First-principles data

PBE+D3(BJ) gives rhombohedral Sn2K2O3 a mean atomic volume of 21.2 Å3/atom. When it is measured, the volume is 21.28 Å³/atom (diffraction).